DFT results

HgZn3Te4 in R3m by PET-OMat-S (machine-learned potential) => mean lattice thermal conductivity at 300 K 2.168 W/(m K), lattice thermal conductivity across the c axis at 300 K 2.678 W/(m K), lattice thermal conductivity along the c axis at 300 K 1.150 W/(m K), mean lattice thermal conductivity at 300 K with a single isotope of each element 2.206 W/(m K)
Zn6SeS5 in P31m by PET-MAD-S 1.6 (machine-learned potential) => mean lattice thermal conductivity at 300 K 22.87 W/(m K), lattice thermal conductivity across the c axis at 300 K 22.89 W/(m K), lattice thermal conductivity along the c axis at 300 K 22.84 W/(m K), mean lattice thermal conductivity at 300 K with a single isotope of each element 24.45 W/(m K)
ZnWO4 in P2/c by PBEsol (remark: doubtful: two programs disagree under PBEsol) => mean lattice thermal conductivity at 300 K 4.182 W/(m K), mean lattice thermal conductivity at 300 K with a single isotope of each element 4.204 W/(m K) [observed: thermal conductivity 4.76 W/(m K) (along a, 300 K, steady-state longitudinal heat flow)]
stannite-type Cu2HgSiTe4 by r2SCAN (remark: doubtful) => mean lattice thermal conductivity at 300 K 2.689 W/(m K), lattice thermal conductivity across the c axis at 300 K 2.885 W/(m K), mean lattice thermal conductivity at 300 K with a single isotope of each element 2.719 W/(m K)